Computed values

HSE06 hybrid DFT run on Ge4 Si1 in R-3m, at a pressure of 3 GPa finished: calculated minimum vertical band gap = 1.167 eV [measured: Si0.2Ge0.8 (hexagonal (lonsdaleite, 2H) random alloy, P63/mmc): band gap 0.57 eV (nanostructure, 4 K, photoluminescence)]
HSE06 hybrid DFT run on Cs4 Nb1 O12 Ta3 in Im-3m finished: calculated minimum vertical band gap = 2.885 eV